PBE gives AlB2-type YB2 (-1% (0001) biaxial strain) a strain normal to the (0001) plane of 0.480 %.
SevenNet-l3i5 (machine-learned potential) predicts that tetragonal YMn2O4 [I41/a] (remark: not the ground state) has an energy relative to the C2/c structure of 48.37 meV/atom.
rev-vdW-DF2 predicts that orthorhombic Ag3As [Pmm2] (-2% (001) biaxial strain) has a volume of 18 Å³ per atom.
HSE06 gives 1T-SnSe2 [P-3m1] (-2.25% uniaxial strain along [0001]) a computed smallest direct gap of 1.175 eV. As measured, unstrained SnSe2 (CdI2 type (C6), P-3m1) has a smallest direct gap of 1.62 eV (direct transition, optical absorption).
PBE predicts that rhombohedral MnCo3PbGa3 [R3] has a magnetic moment of 0.7 μB per atom.
r2SCAN predicts that trigonal Ga2Al3BN6 [P3m1] has a hole mass (harmonic mean over directions) of 0.678 m_e.
PBEsol gives MoPt2Si3 [Pmc21] a lattice constant a of 3.489 Å, a lattice constant b of 9.142 Å, a lattice constant c of 5.467 Å, a density of 10.87 g/cm³, a mean distance to the nearest neighbour of 2.433 Å and a shortest distance from Mo to its first shell of neighbours of 2.518 Å. As measured, it has a = 3.484, b = 9.151, c = 5.482 Å (293 K, diffraction, on the paper's own axes).
PBE predicts that monoclinic ordered AlAs0.75Sb0.25 [Cm] has a lattice constant a of 13.73 Å, a lattice constant b of 4.144 Å, a lattice constant c of 7.173 Å, a density of 3.756 g/cm³, a mean distance to the nearest neighbour of 2.504 Å and a β of the conventional cell of 100.1 °.
GW (G0W0@PBE) gives cubic ordered In0.75Ga0.25P [P-43m] (-3.6% axial strain in the [110] direction) a computed band gap of 1.2 eV. When In0.75Ga0.25P (P63mc) is measured, the band gap is 1.6 eV (nanostructure, 10 K, photoluminescence assigned to band-to-band emission).
PET-OMat-S (machine-learned potential) predicts that Ga2AsP [Cm] (-2% uniaxial strain along [001]) has an energy relative to the unstrained cell of 4.008 meV/atom and a uniaxial stress, positive in tension of -2.901 GPa.
MACE-MPA-0 (machine-learned potential) predicts that tetragonal SiPt [I-4m2] has a volume of 16 Å³ per atom. In the lab, SiPt (Pnma) shows a volume of 14.95 Å³/atom (diffraction).
PBEsol predicts that orthorhombic ZnMnNiO4 [Imma] has a computed band gap of 0.0 eV.
PBEsol predicts that orthorhombic TiZrGe [Cmcm] (-1.2% (001) biaxial strain) has a volume of 18 Å³ per atom.
optB86b-vdW predicts that TiWCP [P-6m2] has a formation energy of -0.7 eV per atom.
r2SCAN predicts that monoclinic TaOBr3 [C2/m] (remark: doubtful: it includes the strain energy of another functional's geometry) has a formation energy of -1.8 eV per atom.
LDA predicts that monoclinic Mg2GeSnO6 [Cc] (remark: doubtful: it includes the strain energy of another functional's geometry) has a formation energy of -2.3 eV per atom.
GFN1-xTB (tight binding) predicts that rhombohedral ordered AlP0.5As0.5 [R3m] (-1.2% (0001) biaxial strain) has a volume of 21 Å³ per atom.
r2SCAN gives trigonal ordered Zr0.25Ti0.75Re2 [P3m1] (applied [11-20]–[1-100] shear of +2.25%) a density of states within about 0.4 eV of the Fermi level of 0.980 states/eV per atom, an energy relative to the unstrained cell of 1.696 meV/atom and a shear stress of 1.398 GPa.
PET-MAD-S 1.6 (machine-learned potential) gives ScGeGaTe4 [I-4m2] a lowest optical phonon at the zone centre (negative if imaginary) of -99.59 cm⁻¹.
Stillinger-Weber (force field) predicts that CdZnSe2 [R3m] (+1% biaxial strain in the (0001) plane) (remark: without LO-TO splitting) has a highest zone-center phonon of 314 cm⁻¹.
HSE06@PBE predicts that orthorhombic ordered Sn0.5Ge0.5O2 [Cmmm] (+1.5% [100] uniaxial strain, lateral dimensions fixed) has a computed smallest direct gap of 2.154 eV.
PBE gives a sheet of GaS (biaxial strain ε∥ = +2.4%) an electron affinity of 4.4 eV.
rev-vdW-DF2 gives trigonal Sn6S [P-31c] (+0.5% (0001) biaxial strain) a strain normal to the (0001) plane of -0.427 %.
rigid-ion Morse (force field) gives orthorhombic ZrSnO4 [Cmmm] (-3% (010) biaxial strain) a lowest optical phonon at the zone centre (negative if imaginary) of 109.1 cm⁻¹.